{"compound": "AgBiAsI", "space_group": "P3m1", "system": "(11-20) surface plane, 6.4 Å film", "method": "DFT-PBE", "surface formation energy [J m-2]": 0.31}
{"compound": "InGaAlP3", "space_group": "P3m1", "system": "(11-20) surface plane, 6.0 Å film", "method": "DFT-PBEsol", "CBM depth below vacuum [eV]": 4.84}
{"compound": "Cs2HfS3", "space_group": "P2_1/m", "method": "HSE06@PBE", "theoretical smallest direct gap [eV]": 2.534}
{"compound": "ordered Ga0.75Al0.25As", "space_group": "Pmm2", "system": "Zn at the Ga position (site 2 of 2), 1 in 12", "method": "DFT-PBE", "remark": "doubtful: it includes the strain energy of another functional's geometry", "energy of substitution [eV]": 0.67}
{"compound": "MgZnSiO4", "space_group": "Imma", "system": "Li substituting for Zn, 1 in 4", "method": "DFT-PBEsol", "unit-cell parameter a [Å]": 5.652, "b-axis length [Å]": 5.779, "c [Å]": 8.101, "mean distance between the dopant and its 6 nearest neighbours [Å]": 2.093, "volume change per atom [%]": -1.134}
{"compound": "yttrium niobate", "space_group": "P2/c", "method": "DFT (LDA)", "remark": "doubtful: it includes the strain energy of another functional's geometry", "formation energy from the elements [eV/atom]": -3.55}
{"compound": "Ta2NbC3", "space_group": "P-3m1", "method": "DFT-PBEsol", "unit-cell parameter a [Å]": 3.144, "c [Å]": 7.697}
{"compound": "PbSnO2Cl2", "space_group": "Pc", "system": "2D sheet, 2 layers", "method": "rev-vdW-DF2", "ionization energy [eV]": 7.17}
{"compound": "TiMoS4", "space_group": "P-6m2", "system": "neutral S-on-Ti antisite defect, 24-atom cell, from the pure elements", "method": "PET-MAD-S 1.6 (machine-learned potential)", "remark": "doubtful: it includes the strain energy of another functional's geometry", "defect formation enthalpy ΔH_f [eV]": 5.64}
{"compound": "Sc2InGa2N5", "space_group": "Cm", "method": "vdW-DF-cx", "remark": "doubtful: it includes the strain energy of another functional's geometry", "formation energy from the elements [eV/atom]": -1.05}
{"compound": "cadmium selenide", "system": "(10-10) slab, about 11 Å thick, with S for the outermost Se", "method": "DFT (LDA)", "theoretical smallest direct gap [eV]": 1.147}
{"compound": "InGaS3", "space_group": "R32", "system": "Sn substituting for In, 1 in 6", "method": "PET-OMat-S (machine-learned potential)", "energy of substitution [eV]": 0.56}
{"compound": "NiAl2", "space_group": "P-3m1", "method": "MACE-MPA-0 (machine-learned potential)", "cell volume per atom [Å3/atom]": 13.8}
{"compound": "Remeika phase La3Co4Sn13", "system": "Zn at the Sn position (12-fold site), 1 in 26", "method": "DFT-PBEsol", "energy of substitution [eV]": 0.29}
{"compound": "InGa2AlS6", "space_group": "R3", "method": "DFT-r2SCAN", "hole conductivity effective mass (directional harmonic mean) [m0]": 0.648, "Ga3AlS6–In3AlS6 mixing energy (R3 endmembers as reference) [meV atom⁻¹]": 9.527}
{"compound": "GeCrTe3", "space_group": "R-3", "method": "DFT (LDA)", "highest spin magnetic moment among all atomic sites [μ_B]": 2.832, "measured": "ordered moment 3 μB (layered van der Waals crystal, ferromagnetic, single crystal, for Cr, 10 K, magnetization)"}
{"compound": "Ge3C", "space_group": "C2/m", "system": "Sb at the Ge position (4-fold site), 16.7% Sb", "method": "DFT-PBEsol", "DOS near E_F (about ±0.4 eV) [states/eV per atom]": 0.170}
{"compound": "NiFe", "system": "(101) slab, about 10 Å thick ({111} on the underlying cubic axes), with Ru for the outermost Fe", "method": "DFT-r2SCAN", "E_vac − E_F [eV]": 5.21}
{"compound": "Ti2Rh", "space_group": "I4/mcm", "system": "Ag substituting for Rh, 12.5% Ag", "method": "DFT-r2SCAN", "unit-cell parameter a [Å]": 6.086, "c [Å]": 5.367, "mean distance between the dopant and its 10 nearest neighbours [Å]": 2.714, "volume change per atom [%]": 0.236}
{"compound": "ordered Ga0.6Al0.4As", "space_group": "Imm2", "system": "(100) surface plane, 8.1 Å film", "method": "RPBE", "ionization energy [eV]": 5.06}
{"compound": "ordered Mg2Si0.5Ge0.5", "space_group": "R-3m", "system": "(11-20) surface plane, 4.5 Å film", "method": "DFT-PBE", "ionization energy [eV]": 3.77}
{"compound": "In3Al2GaAs3Sb3", "space_group": "Cm", "method": "DFT-PBE", "formation energy from the elements [eV/atom]": -0.16}
{"compound": "CuBiOTe", "space_group": "P4/nmm", "system": "(100) surface, 8.0 Å film", "method": "DFT-r2SCAN", "ionization energy [eV]": 3.86}
{"compound": "hcp Ag", "space_group": "P63/mmc", "method": "SCC-DFTB (tight binding)", "DOS near E_F (about ±0.2 eV) [states/eV per atom]": 0.344, "avg. Fermi velocity v_F [10⁵ m/s]": 11.48}